## Bi2O3 (bismuth oxide) (P42/mcm, #132)
MACE-MPA-0 (machine-learned potential) results
mean atomic volume: 18 Å^3/atom
observed: Bi2O3 (P-421c): volume = 16.88 Å³/atom (diffraction)

## TaNb3P4 (tantalum niobium phosphide) (P1, #1), ordered, space group C2
GGA-PBEsol results
unit cell dimension a: 4.687 Å
b lattice parameter: 4.687 Å
c-axis lattice parameter: 6.126 Å
crystal density: 7.792 g/cm3
average nearest-neighbor distance ⟨d_NN⟩: 2.517 Å

## TaSnTe4 (tantalum tin telluride) (P-6m2, #187), shear strain of +4.5% between the [11-20] and [0001] directions
r²SCAN+rVV10 results
D(E) averaged from about 0.2 eV below to about 0.2 eV above E_F: 0.768 states/eV per atom

## intermetallic CoAuAl3 (P3m1, #156)
MACE-MPA-0 (machine-learned potential) results
enthalpy of formation: -0.4 eV per atom

## GeC (R-3m, #166)
PET-OMAD-S (machine-learned potential) results
remark: without LO-TO splitting
highest-frequency Γ mode without LO–TO splitting: 959 1/cm

## GeBi2Te4, sheet, -1% uniaxial strain along a shortest lattice vector
PBE0@PBE results
remark: doubtful
E_vac − E_VBM: 5.2 eV

## Ga8P7As (R3, #146), (0001) biaxial strain, ε = -2%
GFN1-xTB (tight binding) results
elastic strain energy: 6.768 meV/atom
mean in-plane stress σ_∥ (positive = tensile): -2.649 GPa

## wurtzite GaN (P63mc, #186), (0001) biaxial strain, ε = +1%
GFN1-xTB (tight binding) results
remark: without LO-TO splitting
highest-frequency Γ mode without LO–TO splitting: 457 1/cm
observed: unstrained GaN (P63mc): highest zone-centre phonon = 692 cm⁻¹ (300 K, inelastic x-ray scattering)

## intermetallic TiW (Pm-3m, #221), (001) biaxial strain, ε = +0.5%
GGA-PBE results
D(E) averaged from about 0.2 eV below to about 0.2 eV above E_F: 1.686 states/eV per atom
Fermi velocity averaged over the Fermi surface: 4.423 10⁵ m/s
elastic strain energy: 0.571 meV/atom
mean in-plane stress σ_∥ (positive = tensile): 0.948 GPa

## Ca3PSb (Pmm2, #25), -2.25% equibiaxial strain in (010), other strain components zero
GGA-PBEsol results
elastic strain energy: 7.285 meV/atom
mean in-plane stress σ_∥ (positive = tensile): -1.529 GPa

## sulvanite-type Cu3TaS4
PET-OMAD-S (machine-learned potential) results
mean atomic volume: 20 Å^3/atom

## WMoO6 (tungsten molybdenum oxide) (Cmcm, #63), (001) biaxial strain, ε = -3%
SevenNet-l3i5 (machine-learned potential) results
mean atomic volume: 14 Å^3/atom